Computed values

the Nb2Mo3(0001) surface [R-3m] (slab thickness = 9.2 Å) was studied in PBEsol, where its surface energy equals 3.53 J m⁻².
Within HSE06, Mg2Ag4Ga2OF13 [P1] (dopants on nearby sites) (remark: doubtful: the reference from which the result counts may be unsound) is found to have an energy change ΔE on forming the pair from isolated defects of 0.265 eV.
A sheet of Ag2CdP2S6 was studied in r2SCAN+D4, where its ionization potential equals 6.33 eV.
Li6AsPS2Se6 [Cm] was studied in HSE06, where its volumetric mass density equals 3.163 g/cm³, its avg. NN distance r_NN equals 2.293 Å, its lattice parameter a equals 10.55 Å, its lattice parameter b equals 8.269 Å, its c-axis length equals 8.249 Å and its angle β between the conventional lattice vectors a and c equals 90.87 deg.
A neutral Se vacancy (site 3 of 3) in a sheet of Hf3TiS5Se3 (36-atom cell) was studied in HISS (remark: doubtful), where its E_vac − E_CBM equals 5.09 eV.
A free-standing 2D crystal of ZrP2O6F2 [P-3m1] (1L) was studied in vdW-DF2, where its E_vac − E_CBM equals 4.42 eV.
A neutral vacant Ga site (8-fold site) in MnCo4Ga3 [Pmmm] (simulation box of 32 atoms) was studied in optPBE-vdW, where its density of states within about 0.4 eV of the Fermi energy equals 0.896 states/eV per atom, its degree of spin polarisation around E_F equals 13.61 %, its total magnetic moment per cell equals 18.26 Bohr magnetons and its maximum spin magnetic moment on a single atom equals 3.050 Bohr magnetons.
KAuCdS2 [P2/c] was studied in HSE06, where its calculated minimum direct band gap equals 3.450 eV and its hole conductivity effective mass (directional harmonic mean) equals 0.921 m_0.
Within MACE-MPA-0 (machine-learned potential), a substitutional As impurity at the Ge site (next to 1 Ga and 2 Ge) in Ca3Ga2Ge4 [C2/m] (1 out of 12) is found to have a ΔE_sub of -0.45 eV.
The (100) surface of SrPdAgSi2 [I-4m2] (8.7 Å film) was studied in HSE06, where its work function equals 3.71 eV.
Ga substituting for Zn in Cu7Zn [Fm-3m] (1 in 4) was studied in HSE06, where its density of states within about 0.4 eV of the Fermi energy equals 0.221 states/eV per atom.
Within BEEF-vdW, Fe2NiGa [I4/mmm] is found to have a net magnetic moment μ of 1.15 Bohr magnetons per atom. When Fe2NiGa (inverse Heusler, Hg2CuTi type, F-43m) is measured, the saturation moment per atom is 1.222 μB (SQUID magnetometry).
Within r2SCAN+SOC, the NbCu2(101) surface [I4/mmm] (slab thickness = 10.5 Å) (remark: doubtful: it includes the strain energy of another functional's geometry) is found to have a surface energy of 2.15 J m⁻².
Within HSE06, a neutral Pd antisite on the Ru site in Zr4RuPd [P4/mmm] (simulation box of 24 atoms) is found to have a density of states within about 0.4 eV of the Fermi energy of 0.591 states/eV per atom.
A substitutional In impurity at the Cd site (site 1 of 2) in Ba2Cd2Sb3 [C2/m] (1 out of 8) was studied in PBEsol (remark: doubtful: it relaxed to a cell whose proportions differ from the given one's by over 8%), where its density of states within about 0.4 eV of the Fermi energy equals 0.223 states/eV per atom.
Within PBEsol, Pd6MnNiS8 [P2/m] is found to have an enthalpy of formation of -0.43 eV/atom.